{"formula": "UB12", "sg": "Fm-3m", "observed": "volume = 8.01 Å³/atom (diffraction)", "xc": "PBEsol+SOC", "volume per atom [Å3/atom]": 7.8}
{"formula": "Sr2LuInTe4", "sg": "P2/m", "case": "at 1 GPa", "xc": "PBEsol", "volume per atom [Å3/atom]": 32.3}
{"formula": "ordered AgAl0.5In0.5S0.5Te1.5", "sg": "P1", "xc": "r2SCAN", "volume per atom [Å3/atom]": 29.7}
{"formula": "C8H6N2S6", "sg": "P21/c", "case": "at 2 GPa", "observed": "C8H6N2S6 (P21/c) at ambient pressure: volume = 13.60 Å³/atom (150 K, diffraction)", "xc": "PET-OMat-S+D3(BJ) (machine-learned potential)", "volume per atom [Å3/atom]": 11.6}
{"formula": "Cu2AgSb", "sg": "P4/mmm", "xc": "PET-OMat-S (machine-learned potential)", "volume per atom [Å3/atom]": 16.5}
{"formula": "Au5In2Sn2", "sg": "P-3m1", "case": "under 2 GPa", "xc": "LDA", "remark": "doubtful: it relaxed to a cell whose proportions differ from the given one's by over 8%", "volume per atom [Å3/atom]": 20.0}
{"formula": "Ti4Mn3Fe", "sg": "P4/mmm", "xc": "PBEsol", "volume per atom [Å3/atom]": 12.6}
{"formula": "CrAl", "sg": "Cmcm", "xc": "PET-OMat-S (machine-learned potential)", "volume per atom [Å3/atom]": 13.6}
{"formula": "Co3CuInBi", "sg": "P3m1", "xc": "N12", "volume per atom [Å3/atom]": 14.0}
{"formula": "Cs2MnI6", "sg": "Fm-3m", "xc": "r2SCAN", "volume per atom [Å3/atom]": 42.5}
{"formula": "Au9InSn2", "sg": "P-6m2", "case": "+3% biaxial strain in the (0001) plane", "xc": "r2SCAN", "volume per atom [Å3/atom]": 21.1}
{"formula": "MgZr4N5", "sg": "Immm", "xc": "HSE06", "volume per atom [Å3/atom]": 11.6}
{"formula": "CTe2", "sg": "Pbcn", "case": "under 2 GPa", "xc": "rVV10", "volume per atom [Å3/atom]": 29.1}
{"formula": "α-quartz SiO2", "observed": "volume = 12.55 Å³/atom (diffraction)", "xc": "PBEsol", "volume per atom [Å3/atom]": 12.9}
{"formula": "FeNi2Te4", "sg": "C2/m", "case": "-0.5% (100) biaxial strain", "xc": "PBEsol", "volume per atom [Å3/atom]": 19.1}
{"formula": "Cs2LiFeCl6", "sg": "Fm-3m", "xc": "optPBE-vdW", "remark": "not the ground state", "volume per atom [Å3/atom]": 26.5}
{"formula": "Cr2SbTe6", "sg": "P-31m", "xc": "r²SCAN+rVV10", "volume per atom [Å3/atom]": 27.9}
{"formula": "TaNbMn", "sg": "Imma", "xc": "PBEsol", "volume per atom [Å3/atom]": 15.5}
{"formula": "CdHg3MgTe5", "sg": "R3m", "case": "at 1.5 GPa", "xc": "PBEsol", "volume per atom [Å3/atom]": 33.1}
{"formula": "Sc2In2P3F3", "sg": "C2", "case": "+3% uniaxial strain along [010]", "xc": "PBEsol", "volume per atom [Å3/atom]": 20.0}
{"formula": "CrAu2Ni", "sg": "I-4m2", "case": "uniaxial strain ∥ [110]: -1.2%", "xc": "PBEsol", "volume per atom [Å3/atom]": 14.4}
{"formula": "Cd4SSeTe2", "sg": "P-4m2", "xc": "PBEsol", "volume per atom [Å3/atom]": 30.2}
{"formula": "Mg4PdZn2", "sg": "R-3m", "xc": "PBEsol", "volume per atom [Å3/atom]": 18.2}
{"formula": "Ba2Zn7Ge", "sg": "P-4m2", "xc": "r2SCAN", "volume per atom [Å3/atom]": 21.9}